C20H14S2 (space group P21/c), under 2 GPa by PET-OMat-S+D3(BJ) (machine-learned potential) (remark: doubtful: it relaxed to a cell whose proportions differ from the given one's by over 8%) => atomic volume 8.8 Å³ per atom; vs experimental value: C20H14S2 (P21/c) at ambient pressure: volume = 10.11 Å³/atom (93 K, diffraction)
GaNbO4 (space group C2/m), +1.5% uniaxial strain along [100] by LDA (remark: doubtful) => orientationally averaged effective hole mass (harmonic average) 2.748 mₑ
Li4NCl (space group R-3m), +3% biaxial strain in the (10-10) plane, other dimensions held by PBEsol => computed minimum direct band gap 1.722 eV
Mg2SnS4 (space group Cmc21) by LDA (remark: doubtful) => orientationally averaged effective hole mass (harmonic average) 0.842 mₑ
Zr8Cr (space group I4/mmm) by HSE06 => atomic volume 22.0 Å³ per atom
K2InScI6 (space group R3) by r2SCAN => atomic volume 44.8 Å³ per atom
In5GaAlN7 (space group R3m), -1% [0001] uniaxial strain by r2SCAN (remark: doubtful) => orientationally averaged effective hole mass (harmonic average) 0.675 mₑ
TeAsBr (space group P3m1) by r2SCAN+D3(BJ) (remark: doubtful: two programs disagree under rev-vdW-DF2) => conduction-band effective mass 0.25 mₑ
CsTlIn2ICl3 (space group Cm) by PBEsol => atomic volume 34.4 Å³ per atom
ScPt2Cd (space group P4/mmm) by r2SCAN+SOC => near-Fermi-level density of states (DOS, window half-width ≈ 0.2 eV) 0.512 states/eV per atom, Fermi velocity averaged over the Fermi surface 4.350 10⁵ m/s
GeSiO3 (space group P2/c) by LDA => conduction-band effective mass 1.51 mₑ
UCu2P2 (space group P-3m1), +0.75% biaxial strain in the (10-10) plane by SevenNet-l3i5 (machine-learned potential) => atomic volume 16.8 Å³ per atom
W7Si (space group Fmmm) by PBEsol (remark: doubtful: it relaxed to a cell whose proportions differ from the given one's by over 8%) => E_form 0.04 eV atom⁻¹
Mn4Fe2InGa (space group Pmmm) by vdW-DF-cx => near-Fermi-level density of states (DOS, window half-width ≈ 0.2 eV) 0.969 states/eV per atom, spin polarization around the Fermi energy 2.46 %, max. atomic spin moment ms 2.483 μ_B
Mg4HgPbSe4Te2 (space group Cm), biaxially strained by -3% in the (010) plane by LDA => conduction-band effective mass 0.19 mₑ
WN (space group P63mc) by r2SCAN => near-Fermi-level density of states (DOS, window half-width ≈ 0.4 eV) 0.361 states/eV per atom
pyrite-type IrO2 by PBEsol => atomic volume 9.7 Å³ per atom; vs experimental value: IrO2 (P42/mnm): volume = 10.68 Å³/atom (diffraction)
Ta2W3Ti2 (space group R-3m) by PBEsol => E_form -0.01 eV atom⁻¹
Mo2As2P (space group Cm) by PBEsol => E_form -0.37 eV atom⁻¹
ZnCN2 (space group P63/mmc) by PET-OMat-S (machine-learned potential) => atomic volume 11.0 Å³ per atom; vs experimental value: ZnCN2 (I-42d): volume = 13.16 Å³/atom (293 K, diffraction)
Ta7Cu6 (space group R-3m), +0.5% biaxial strain in the (0001) plane by PET-MAD-S 1.6 (machine-learned potential) => atomic volume 15.0 Å³ per atom
gamma-TeO2, uniaxially strained by +2% along [001], zero transverse strain by r2SCAN => median energy of optical excitations 6.873 eV, energy difference ΔE with respect to the unstrained lattice 0.549 meV/atom, tension-positive uniaxial stress 0.884 GPa
K3ScH2F4 (space group C2/m) by vdW-DF-C09 (remark: doubtful: it includes the strain energy of another functional's geometry) => E_form -2.53 eV atom⁻¹
C4H8N3O4P (space group P1), under 4.5 GPa by r2SCAN+D3(BJ) (remark: doubtful) => conduction-band effective mass 1.91 mₑ